Computed values

Crystal  Space group  System  Theory  Result  expt.
delafossite cuprous ferrite  R-3m, rhombohedral  Zn-for-Cu substitution, 25% Zn doping  r2SCAN  a-axis length 3.022 Å; mean dopant–neighbour distance over the 2 closest atoms 1.806 Å  -
PtGeS2Se  C2/m  P substituting for S (2-fold site), 5% P  r²SCAN+rVV10  a-axis length 14.43 Å; b 3.531 Å; unit cell dimension c 9.422 Å; mean dopant–neighbour distance over the 2 closest atoms 2.320 Å; relative change in volume per atom -0.014 %  -
Zr5Ge3  P63/mcm, hexagonal  Cr-for-Ge substitution, 8.33% Cr doping  r2SCAN  a-axis length 8.063 Å; unit cell dimension c 5.644 Å; mean dopant–neighbour distance over the 11 closest atoms 2.896 Å; relative change in volume per atom -0.013 %  -
ditungsten trinitride (W2N3)  -  C-for-N substitution (3-fold site) in a sheet, 1/21 substitution  r2SCAN  a-axis length 2.900 Å; height difference Δz between the highest and lowest atoms 5.164 Å; mean dopant–neighbour distance over the 3 closest atoms 2.021 Å; change in the in-plane area per atom 0.396 %  -
Pb4SnSSe4  R3m, rhombohedral  -  HSE06  a-axis length 4.313 Å; unit cell dimension c 52.83 Å; density 7.582 g/cc; mean nearest-neighbor separation 3.036 Å; shortest interatomic distance 2.948 Å  -
ordered In0.6Ga0.4P0.6Sb0.4  Cm, monoclinic  Zn-for-Ga substitution (next to 2 P and 2 Sb), 1/6 substitution  r2SCAN  a-axis length 14.07 Å; b 4.141 Å; unit cell dimension c 10.39 Å; mean dopant–neighbour distance over the 4 closest atoms 2.504 Å; relative change in volume per atom -0.573 %  -
SrTa2O6  P-31m  -  HSE06  a-axis length 5.312 Å; unit cell dimension c 5.344 Å; density 6.937 g/cc; mean nearest-neighbor separation 2.050 Å; average distance between Ta and its 6 nearest neighbours 1.985 Å  -
Cu3Mo2O9  P-1, triclinic  -  r2SCAN  a-axis length 7.309 Å; b 7.759 Å; unit cell dimension c 8.056 Å  -
Zr3MoSi2  Pmc21, orthorhombic  -  PBEsol  a-axis length 3.468 Å; b 8.998 Å; unit cell dimension c 6.906 Å  -
ZrNi2Ge3  I4/mmm, tetragonal  Si-for-Ge substitution (7-fold site), 1/12 substitution  r2SCAN  a-axis length 3.903 Å; unit cell dimension c 23.89 Å; mean dopant–neighbour distance over the 7 closest atoms 2.556 Å; relative change in volume per atom -0.825 %  -
ordered Sn0.5Ge0.5O  P4/nmm, tetragonal  -  r²SCAN+rVV10  a-axis length 3.677 Å; unit cell dimension c 9.100 Å  -
Pd12Zn3Bi  P4/mmm, tetragonal  -  r2SCAN  a-axis length 3.992 Å; unit cell dimension c 15.26 Å  -
Sr2Ir2GaGe  P4mm, tetragonal  -  r2SCAN  a-axis length 4.304 Å; unit cell dimension c 7.571 Å; density 8.312 g/cc; mean nearest-neighbor separation 2.738 Å; average distance between Ge and its 4 nearest neighbours 2.494 Å  -
YCoGe  P4/nmm, tetragonal  Zr-for-Y substitution, 1/8 substitution  PBEsol  a-axis length 3.961 Å; unit cell dimension c 6.576 Å; mean dopant–neighbour distance over the 10 closest atoms 2.892 Å; relative change in volume per atom -1.617 %  -
WMoIrAg  -  (001)-oriented slab, film thickness ~10 Å, plane indexed on the ordered lattice  PBEsol  a-axis length 2.750 Å; b 4.464 Å; mean nearest-neighbor separation 2.682 Å; height difference Δz between the highest and lowest atoms 7.804 Å  -
RbTlS5  Cm  -  HSE06  a-axis length 11.02 Å; b 8.989 Å; unit cell dimension c 4.690 Å  -
BaAuSn3  I4mm, tetragonal  -  r2SCAN  a-axis length 5.061 Å; unit cell dimension c 11.17 Å; density 8.016 g/cc; mean nearest-neighbor separation 2.962 Å; shortest interatomic distance 2.731 Å  a = 4.997, c = 11.111 Å (293 K, diffraction)
RhPd6Ni  P4/mmm, tetragonal  -  PBEsol  a-axis length 3.824 Å; unit cell dimension c 7.656 Å  -
La3Al2  P4/mbm  Ca substituting for La (6-fold site), 1 in 18  r2SCAN  a-axis length 8.127 Å; unit cell dimension c 4.765 Å; mean dopant–neighbour distance over the 6 closest atoms 3.387 Å; relative change in volume per atom -0.327 %  -
TiNb6Ga  Amm2, orthorhombic  -  r2SCAN  a-axis length 3.382 Å; b 9.070 Å; unit cell dimension c 9.152 Å  -
Pb5Sn2S7  P-1, triclinic  -  PBEsol  a-axis length 5.858 Å; b 7.175 Å; unit cell dimension c 9.268 Å  -
GaSF  Pnnm, orthorhombic  -  HSE06+D3  a-axis length 5.095 Å; b 11.66 Å; unit cell dimension c 3.634 Å; density 3.715 g/cc; mean nearest-neighbor separation 1.942 Å; avg. interlayer spacing 5.832 Å  -
B2 ErZn  -  -  PBEsol  a-axis length 3.506 Å; density 8.965 g/cc; mean nearest-neighbor separation 3.036 Å; shortest interatomic distance 3.036 Å  a = 3.532 Å (CsCl type, 298 K)
ε-titanium monoxide  -  Pt-for-Ti substitution (6-fold site), 1/18 substitution  r2SCAN  a-axis length 5.040 Å; unit cell dimension c 2.901 Å; mean dopant–neighbour distance over the 6 closest atoms 2.342 Å; relative change in volume per atom 2.779 %  -